Simulation summary

PBEsol gives AlAuSe₂ in P3̄m1, No. 164 a formation energy per atom of -0.27 eV atom⁻¹.
PBE predicts that AgSc₂KTe₄ in P2/m, No. 10 (remark: doubtful: it includes the strain energy of another functional's geometry) has a formation energy per atom of -0.98 eV atom⁻¹.
PBE predicts that NbPbSr₂O₆ in I4/m, No. 87 has a formation energy per atom of -2.35 eV atom⁻¹.
PBE predicts that NbSiC₂ in P6₃mc, No. 186 has a formation energy per atom of 0.10 eV atom⁻¹.
PBEsol predicts that ordered Ga₀.₅Al₀.₅BN₂ in P1, No. 1 (P1 order with 58% unlike pairs) has a formation energy per atom of -0.92 eV atom⁻¹.
SevenNet-0 (machine-learned potential) gives HgSbS₂ in R3̄m, No. 166 a formation energy per atom of -0.05 eV atom⁻¹.
PET-OMAD-S+D3(BJ) (machine-learned potential) gives zinc silicon nitride in R3m, No. 160 a formation energy per atom of -0.70 eV atom⁻¹.
MACE-MPA-0 (machine-learned potential) predicts that La₄MgP₄O in P4̄3m, No. 215 has a formation energy per atom of -1.57 eV atom⁻¹.
WC predicts that Mn₂CrTe₃ in C2/m, No. 12 (remark: doubtful: it includes the strain energy of another functional's geometry) has a formation energy per atom of 0.13 eV atom⁻¹.
PBE predicts that ordered PbS₀.₅Se₀.₅ in R3̄m, No. 166 has a formation energy per atom of -0.55 eV atom⁻¹.
MACE-MPA-0 (machine-learned potential) gives LuInGa2O6 in Cm a formation energy per atom of -2.30 eV atom⁻¹.
PBEsol predicts that sulvanite-type copper niobium sulfide has a formation energy per atom of -0.63 eV atom⁻¹.
PBE predicts that MgZn2O3 in Cm (Cm order with 39% unlike pairs) (remark: doubtful: it includes the strain energy of another functional's geometry) has a formation energy per atom of -1.78 eV atom⁻¹.
optB86b-vdW gives ordered Ga₀.₅In₀.₅As₀.₅Sb₀.₅ in R3m, No. 160 a formation energy per atom of -0.08 eV atom⁻¹.
MACE-MPA-0 (machine-learned potential) predicts that Au₂Na in Fd3̄m, No. 227 has a formation energy per atom of -0.37 eV atom⁻¹.
PET-OMAD-S (machine-learned potential) predicts that Ga₇BP₈ in Pm, No. 6 has a formation energy per atom of -0.35 eV atom⁻¹.
PBEsol predicts that Sn₄SiC₃ in P3m1, No. 156 has a formation energy per atom of 1.04 eV atom⁻¹.
PET-MAD-S 1.6 (machine-learned potential) gives Cd₂SnTe₃ in I4/mmm, No. 139 a formation energy per atom of -0.37 eV atom⁻¹.
r2SCAN gives M-yttrium tantalate (remark: doubtful: it includes the strain energy of another functional's geometry) a formation energy per atom of -3.59 eV atom⁻¹. Experimentally, it has a formation enthalpy of -2067 kJ/mol (powder, 298 K, oxide melt solution calorimetry).
MACE-MPA-0 (machine-learned potential) predicts that GaFe₃Mn₃Ge in P4mm, No. 99 has a formation energy per atom of -0.07 eV atom⁻¹.
SevenNet-l3i5 (machine-learned potential) predicts that MoW5 in Cmmm has a formation energy per atom of -0.02 eV atom⁻¹.
r2SCAN gives NbTaLiAgO₆ in R3, No. 146 (remark: doubtful: it includes the strain energy of another functional's geometry) a formation energy per atom of -2.43 eV atom⁻¹.
PET-OMat-S (machine-learned potential) gives luzonite-type In₀.₂₅Ga₀.₇₅N a formation energy per atom of -0.34 eV atom⁻¹.
LDA predicts that Cd2Si2As3Br3 in Cm (remark: doubtful: it includes the strain energy of another functional's geometry) has a formation energy per atom of -0.33 eV atom⁻¹.
PBE predicts that Sn₂CO₆ in C222, No. 21 has a formation energy per atom of -1.06 eV atom⁻¹.
PET-OMat-S (machine-learned potential) predicts that Co₄CdB₄Pb in Cmmm, No. 65 has a formation energy per atom of 0.02 eV atom⁻¹.
PBEsol predicts that Pd₂Lu₂Si in P4/mbm, No. 127 has a formation energy per atom of -0.77 eV atom⁻¹.
MACE-MPA-0 (machine-learned potential) gives InCuI₄ in R3̄m, No. 166 (remark: doubtful: it includes the strain energy of another functional's geometry) a formation energy per atom of -0.36 eV atom⁻¹.
SevenNet-0 (machine-learned potential) predicts that Ge₃Bi₂Se₃Te₃ in C2/m, No. 12 has a formation energy per atom of -0.18 eV atom⁻¹.
PET-OMat-S (machine-learned potential) predicts that NiRu₂Si₆ in P3̄m1, No. 164 has a formation energy per atom of -0.32 eV atom⁻¹.
r2SCAN+rVV10+SOC predicts that Al₂Ta₃Ti₃C₄ in P3m1, No. 156 (remark: doubtful: it includes the strain energy of another functional's geometry) has a formation energy per atom of -0.83 eV atom⁻¹.
SevenNet-l3i5 (machine-learned potential) predicts that In₂Ca₂O₅ in Pmm2, No. 25 has a formation energy per atom of -2.09 eV atom⁻¹.